DFT results

crystal, space group, theory, volume [Å³ per atom], expt.
FeRuN₄, P2₁2₁2, PET-OMat-S (machine-learned potential), 8.4, -
trititanium aluminide, Pm-3n, LDA, 15.7, "Ti3Al (P63/mmc): volume = 16.72 Å³/atom (300 K, diffraction)"